DFT results

| crystal | space group | case | experiment | theory | remark | result |
|---|---|---|---|---|---|---|
| Sn$_2$SiGe$_3$ | P3m1, trigonal | - | - | r2SCAN meta-GGA | - | ΔH$_f$ 0.1 eV per atom |
| ZrSi2N4 | Pm | -3.6% uniaxial strain along [010] | - | PBE0@PBE | - | computed smallest direct gap 3.905 eV |
| WMo | Cmmm, orthorhombic | -3% equibiaxial strain in (100), other strain components zero | - | EAM (force field) | - | ΔE vs. the undeformed cell 64.14 meV atom⁻¹; mean biaxial stress (tension positive) -22.89 GPa |
| Mo2S3Se | R3m | - | - | PBE+D3(BJ) | - | lattice constant a 3.184 Å; length of lattice vector c 36.46 Å; calculated density 5.714 g/cm³; mean nearest-neighbour (NN) spacing 2.422 Å |
| CdZnSSe | P3m1 | on the lattice of HgZnSSe | - | CHGNet 0.3.0+D3(BJ) (machine-learned potential) | - | lowest zone-center optical phonon frequency (negative if imaginary) 30.27 cm⁻¹ |
| tetrataenite (NiFe) | - | at 9 GPa | NiFe (P4/mmm) at ambient pressure: volume 11.49 Å³/atom (diffraction) | GGA-PBEsol | - | atomic volume 10 Å3/atom |
| RbAuO2 | Cmcm | - | volume 20.89 Å³/atom (diffraction) | PET-OMat-S (machine-learned potential) | - | atomic volume 23 Å3/atom |
| Sr$_2$HfTiO$_6$ | P4/mcc, tetragonal | - | - | PBEsol+U | doubtful: it includes the strain energy of another functional's geometry | energy relative to the ordered I4/m structure 6.480 meV atom⁻¹ |
| 2H-silicon carbide | P6$_3$mc, hexagonal | - | band gap 3.2 eV (2H) | HSE06@PBE | - | computed E$_g$ 3.2 eV |
| In$_6$BAs$_7$ | R3m, rhombohedral | - | - | PET-MAD-S 1.6+D3(BJ) (machine-learned potential) | - | atomic volume 26 Å3/atom |
| V$_2$AuGa | P4/mmm, tetragonal | - | - | revPBE | doubtful | computed E$_g$ 0.0 eV |
| Mn$_2$Te$_3$ | R$\bar{3}$c, rhombohedral | +1.6% equibiaxial strain in (0001), other strain components zero | - | WC | - | net magnetization 0.0 Bohr magnetons per atom |
| Ba$_3$SnTi$_2$O$_9$ | P4/mmm, tetragonal | -1.6% uniaxial strain parallel to [001] | - | GGA-PBE | - | lattice constant a 4.109 Å; length of lattice vector c 12.03 Å; calculated density 6.297 g/cm³; mean nearest-neighbour (NN) spacing 2.178 Å; minimum first-shell distance around Sn 2.055 Å; maximum first-shell bond length around tin 2.102 Å |
| BaSr$_2$Ti$_3$O$_9$ | P4/mmm, tetragonal | - | - | HSE06 hybrid DFT | - | computed E$_g$ 3.2 eV |
| BaAl$_2$Te$_4$ | I422, tetragonal | - | - | PET-OMat-S (machine-learned potential) | - | ΔH$_f$ -0.9 eV per atom |
| SnGe$_3$Se$_4$ | - | ultrathin sheet, +0.8% equibiaxial in-plane strain | - | rSCAN | doubtful: it relaxed to a cell whose proportions differ from the given one's by over 8% | directional harmonic mean hole mass ⟨1/m$_h$*⟩⁻¹ 0.337 m_e; ΔE vs. the undeformed cell 0.691 meV atom⁻¹; average in-plane stress σ$_{2D}$ (+ tensile, − compressive) 0.369 N/m |
| Mg4Zn3O7 | R-3m | -1.5% uniaxial strain along [1-100] | - | r2SCAN meta-GGA | - | computed E$_g$ 2.6 eV |
| B11 TiAg | P4/nmm | - | - | GGA-PBEsol | - | electronic DOS in a window of about ±0.2 eV centered on the Fermi energy 0.470 states/eV per atom |
| CsTlF$_2$ | P4/mmm, tetragonal | - | - | DFT-LDA | - | ΔH$_f$ -2.3 eV per atom |
| hexagonal close-packed sodium | - | - | - | r2SCAN meta-GGA | - | electronic DOS in a window of about ±0.2 eV centered on the Fermi energy 0.456 states/eV per atom; mean Fermi velocity ⟨v$_F$⟩ 10.92 10⁵ m/s |
| tantalum mononitride | P6$_3$/mmc, hexagonal | - | - | MACE-MPA-0 (machine-learned potential) | - | single-crystal elastic constant C44 137.3 GPa; Poisson's ratio (Hill) 0.287; longitudinal sound velocity v$_l$ (polycrystalline) 6.124 km/s; polycrystalline shear wave velocity 3.345 km/s; Debye temperature (elastic) 502.9 K |
| disodium tungstate | Cmcm, orthorhombic | - | Na2WO4 (cubic spinel, Fd-3m): highest zone-centre phonon 925 cm⁻¹ (powder, 300 K, Raman spectroscopy) | PET-OMat-S (machine-learned potential) | without LO-TO splitting | maximum zone-center phonon frequency (no LO-TO splitting) 884 cm⁻¹ |
| HfNbS$_4$ | P$\bar{4}$m2, tetragonal | - | - | GGA-PBEsol | - | calculated density 5.899 g/cm³; mean nearest-neighbour (NN) spacing 2.488 Å; lattice constant a 4.274 Å; length of lattice vector c 6.157 Å; average distance from the S site to its first coordination shell 2.827 Å |
| zinc blende germanium carbide | - | - | - | PET-MAD-S 1.6+D3(BJ) (machine-learned potential) | - | shear modulus (VRH average) 152.6 GPa; E$_{VRH}$ 358.7 GPa; single-crystal elastic constant C11 322.4 GPa; single-crystal elastic constant C12 115.0 GPa; single-crystal elastic constant C44 197.8 GPa; Poisson's ratio (Hill) 0.175 |
| zinc blende aluminium phosphide | - | under biaxial strain of +1.6% in the (111) plane | - | MACE-MPA-0 (machine-learned potential) | - | ΔE vs. the undeformed cell 6.521 meV atom⁻¹; mean biaxial stress (tension positive) 3.096 GPa |
| GeBi4Te7 | P-3m1 | +3% biaxial strain in the (0001) plane | - | vdW-DF-cx | - | atomic volume 34 Å3/atom |
| ScAl$_2$BP$_4$ | P3m1, trigonal | - | - | PET-MAD-S 1.6 (machine-learned potential) | - | lowest zone-center optical phonon frequency (negative if imaginary) -27.08 cm⁻¹ |
| rutile HfO2 | P42/mnm | - | - | GGA-PBE | - | total-energy difference E − E_C2/m -20.45 meV atom⁻¹ |
| magnesium chromite | I4$_1$/amd, tetragonal | under biaxial strain of +2% in the (001) plane | MgCr2O4 (Fd-3m): band gap 3.1 eV (nanostructure) | GGA-PBEsol | - | computed E$_g$ 1.4 eV |
| Y$_3$TlZnP$_4$ | P$\bar{4}$3m, cubic | - | - | r2SCAN meta-GGA | - | directional harmonic mean hole mass ⟨1/m$_h$*⟩⁻¹ 0.805 m_e; shear modulus (VRH average) 8.95 GPa; E$_{VRH}$ 25.07 GPa; single-crystal elastic constant C11 63.27 GPa; single-crystal elastic constant C12 31.69 GPa |
| IrCoSi$_2$ | Pmn2$_1$, orthorhombic | - | - | r2SCAN meta-GGA | - | electronic DOS in a window of about ±0.2 eV centered on the Fermi energy 0.348 states/eV per atom |
| In$_2$NP | R$\bar{3}$m, rhombohedral | - | - | GGA-PBEsol | - | calculated density 6.995 g/cm³; mean nearest-neighbour (NN) spacing 2.478 Å; lattice constant a 3.521 Å; length of lattice vector c 18.22 Å; mean distance between the indium site and the 6 closest atoms 2.543 Å |